{"formula": "MgLa2Al", "sg": "Fm-3m", "xc": "r2SCAN+SOC", "volume [Å^3/atom]": 29}
{"formula": "AlGe27C4", "sg": "Cm", "xc": "SOGGA", "density of states within about 0.4 eV of the Fermi energy [states/eV per atom]": 0.138}
{"formula": "Cu2Nb", "sg": "I4/mmm", "xc": "HSE06", "density of states within about 0.2 eV of the Fermi energy [states/eV per atom]": 0.649, "mean carrier speed at the Fermi energy [10⁵ m/s]": 6.283}
{"formula": "AgLi2AsS4", "sg": "I-42m", "case": "(100) surface plane, d_slab = 5.5 Å", "xc": "PBEsol", "E_vac − E_VBM [eV]": 5.9}
{"formula": "Ta2Pd9Te", "sg": "P4/mmm", "case": "neutral Pd-on-Ta antisite, 24-atom cell", "xc": "PBEsol", "remark": "doubtful", "density of states within about 0.4 eV of the Fermi energy [states/eV per atom]": 0.504}
{"formula": "ordered Ge0.6875Si0.3125", "sg": "Cm", "case": "Sb incorporated on the Ge sublattice (SbGe) (site 8 of 11), 1 in every 33 substituted", "xc": "BEEF-vdW", "remark": "doubtful: it includes the strain energy of another functional's geometry", "substitution energy [eV]": 1.1}
{"formula": "InTe", "sg": "C2/m", "xc": "rev-vdW-DF2", "volume [Å^3/atom]": 36, "experimental value": "InTe (Fm-3m): volume = 29.22 Å³/atom (diffraction)"}
{"formula": "ordered ZnSnP1.5Sb0.5", "sg": "C2", "case": "Se incorporated on the Sb sublattice (SeSb), 1 in every 4 substituted", "xc": "HSE06", "calculated occupied-unoccupied gap [eV]": 0.000}